DFT results

Crystal, Space group, Case, Functional, Remark, Result, measured
Sc4IrCuAl2, R-3m, "under biaxial strain of +1% in the (0001) plane, other dimensions fixed", SevenNet-0 (machine-learned potential), -, "energy relative to the unstrained cell 2.285 meV/atom; mean in-plane stress, positive in tension 1.946 GPa", -
wurtzite beryllium oxide, P63mc, -, PBE, -, calculated smallest direct gap 7.428 eV, band gap = 10.6 eV
In2GaAlN4, Cm, "ε_[100] = +1.5%, uniaxial", HSE06@PBE, -, calculated band gap 1.5 eV, -
Pb2SnCd2S5, R3m, -, PBEsol, -, calculated band gap 0.5 eV, -
WSTe, P63mc, -, PBE+D3(BJ), -, formation energy -0.5 eV/atom, -
B2NSb, R3m, -, PBEsol, -, formation energy 0.7 eV/atom, -
Ca3La3Sn2, Pmmm, -, rSCAN, -, density of states within about 0.2 eV of the Fermi level 0.898 states/eV per atom, -
Ba2CoCuO6, P-3m1, -1.5% uniaxial strain along [0001], PBEsol, -, volume 13 Å³/atom, -
cinnabar (mercury sulfide), P3221, -2% biaxial strain parallel to (0001), revPBE+D3(BJ), without LO-TO splitting, highest zone-center phonon frequency 310 cm-1, "unstrained HgS (cinnabar, P3121): highest zone-centre phonon = 347.6 cm⁻¹ (powder, Raman spectroscopy)"
VW, Cmmm, -, PBE, -, density of states at the Fermi level 0.882 states/eV per atom; mean Fermi velocity 5.042 10⁵ m/s, -
Ba2CaSn3O9, Amm2, -, rigid-ion Morse (force field), doubtful, lowest optical phonon at the zone centre (negative if imaginary) -45.60 cm⁻¹, -
Ba2SrZr3O9, Cmmm, -, MACE-MPA-0+D3(BJ) (machine-learned potential), without LO-TO splitting, highest zone-center phonon frequency 782 cm-1, -
Bi2S3, -, sheet, PBE+D4, -, hole mass (harmonic mean over directions) 1.424 m_e, -
Sc2CS, P3m1, "under biaxial strain of -2.25% in the (0001) plane, other dimensions fixed", PBEsol, -, calculated band gap 1.1 eV, -
In3GaSb4, P-43m, -, PBE, doubtful, lowest optical phonon at the zone centre (negative if imaginary) 34.27 cm⁻¹, -
tin selenide, -, "two-dimensional structure, -1% in-plane biaxial strain", PBEsol, without LO-TO splitting, highest zone-center phonon frequency 195 cm-1, -
Cs2YAuCl6, Fm-3m, -, SevenNet-0 (machine-learned potential), -, formation energy -1.8 eV/atom, -
SrSnTi2O6, Fm-3m, -, r2SCAN, doubtful: it includes the strain energy of another functional's geometry, formation energy -2.9 eV/atom, -
Sn2BiNbO6, P4/mmm, -, MS2, doubtful: it includes the strain energy of another functional's geometry, formation energy -1.4 eV/atom, -
PbSiC2, Pmm2, -, rev-vdW-DF2, -, lattice constant a 2.686 Å; lattice constant b 3.145 Å; lattice constant c 7.474 Å; density 6.821 g/cm³; mean distance to the nearest neighbour 1.902 Å, -
MgZnSc4Se8, F-43m, -, PBEsol, -, calculated band gap 0.4 eV, -
Zn2Cd3Sn3O8, C2, -, PBE+D3, -, hole mass (harmonic mean over directions) 0.817 m_e, -
Pb2SnNbO6, P4/mmm, -, MACE-MPA-0 (machine-learned potential), -, shear modulus (Hill average) 56.50 GPa; Young's modulus (Hill average) 148.5 GPa; elastic constant C11 205.8 GPa; elastic constant C12 110.6 GPa; elastic constant C13 81.36 GPa; elastic constant C33 237.7 GPa, -
PZT 50/50, Pmm2, -, r2SCAN, -, calculated smallest direct gap 2.735 eV, -